crystal; symmetry; system; measured; theory; remark; result
Al₃Ga₂InAs₆; #156; -; -; MACE-MPA-0+D3(BJ) (machine-learned potential); -; atomic volume 24 Å³/atom
SrLiTeF; P4/nmm; -; -; PBEsol; -; atomic volume 21 Å³/atom
AmO₂; #136; -; -; PBEsol+SOC; -; "highest spin moment of any atom 4.825 μB; maximum magnitude of the site-projected orbital moment 1.222 μB; E − E_fluorite 126.7 meV atom⁻¹"
CoFePt₂; #44; -; -; r2SCAN; doubtful: it includes the strain energy of another functional's geometry; ΔH_f -0.1 eV per atom
CdSiP2; I-42d; -0.8% uniaxial strain along [110]; "unstrained CdSiP2 (I-42d): smallest direct gap = 2.71 eV (300 K, reflectance spectra); unstrained CdSiP2 (chalcopyrite, I-42d): hole mass = 0.7 m_e"; HSE06; -; "calculated direct gap E_g,dir 2.051 eV; hole conductivity effective mass (directional harmonic mean) 0.304 m₀; strain energy per atom 0.471 meV atom⁻¹; axial stress under uniaxial loading (tensile positive) -0.891 GPa"
Hf₂S; #194; shear strain of +2.25% between the [0001] and [11-20] directions; -; PBEsol; doubtful; average DOS within approximately ±0.2 eV of the Fermi level 0.459 states/eV per atom
Pt₃Ni₄; #44; -; -; PET-OMat-S (machine-learned potential); without LO-TO splitting; maximum zone-center phonon frequency (no LO-TO splitting) 244 cm⁻¹
SnCoSc₂Ge; #12; -; -; SevenNet-l3i5 (machine-learned potential); -; ΔH_f -0.7 eV per atom
alpha-Fe₂O₃; -; P = 5 GPa; Fe2O3 (α (hematite), R-3c) at ambient pressure: saturation moment per atom = 0.002 μB (in a saturating field, along perpendicular to [111], weak ferromagnetic moment of canted antiferromagnet); HSE06; doubtful: the result may owe much to the strain of another method's geometry; net magnetic moment μ 0.4 μB per atom
SnIn₂MgAs₄; #42; -; -; CAM-B3LYP; -; calculated band gap E_g 3.2 eV
Ni₂Ca₃Sr₂; #12; constrained to the Sr₂Ca₃Pt₂ lattice; -; PBEsol; -; bulk modulus B_0 25 GPa
PbBi2O6; P-31m; -; -; RPA@r2SCAN; -; ΔH_f -1.0 eV per atom
Cu₄PbCdO₆; #25; -; -; SevenNet-0 (machine-learned potential); -; atomic volume 14 Å³/atom
ZnV₇; #139; -; -; PET-OMat-S (machine-learned potential); -; atomic volume 14 Å³/atom
CuAlBaS₃; #63; -; -; r2SCAN; -; optical transition energy (median) 6.123 eV
NiMo₂Ti; #166; -; -; HSEsol; -; "average DOS within approximately ±0.2 eV of the Fermi level 0.857 states/eV per atom; mean Fermi velocity ⟨v_F⟩ 3.396 10⁵ m/s"
Sn₂SrBa₂O₇; #139; -; -; HSE06; -; calculated direct gap E_g,dir 4.183 eV
Al₄MgLi; #216; -; -; OFR2; -; atomic volume 18 Å³/atom
HgO; #154; ε_biax = +1.5% in the (10-10) plane, all other strains zero; -; rev-vdW-DF2; -; "strain energy per atom 1.405 meV atom⁻¹; direction-averaged in-plane stress σ_ip (positive for tension) 1.177 GPa"
Cu2ZnGeTe4; I-42m; -0.5% biaxial strain in the (110) plane; -; PBEsol; -; atomic volume 27 Å³/atom
SnSeO; #144; +1% equibiaxial strain in (0001); -; PBEsol; -; "hole conductivity effective mass (directional harmonic mean) 1.356 m₀; strain energy per atom 0.329 meV atom⁻¹; direction-averaged in-plane stress σ_ip (positive for tension) 0.319 GPa"
ordered MgS₀.₂Se₀.₂Te₀.₆; #160; -; -; MACE-MPA-0 (machine-learned potential); -; bulk modulus B_0 44 GPa
Zr₂HfSTe₅; #8; ε_biax = +1% in the (001) plane, all other strains zero; -; rev-vdW-DF2; -; "average DOS within approximately ±0.2 eV of the Fermi level 0.249 states/eV per atom; strain energy per atom 1.112 meV atom⁻¹; direction-averaged in-plane stress σ_ip (positive for tension) 0.618 GPa"
Nb₂BaO₆; #51; -1.2% equibiaxial strain in (001); unstrained Nb2BaO6 (P21/c): volume = 13.86 Å³/atom (diffraction); PBEsol; -; atomic volume 14 Å³/atom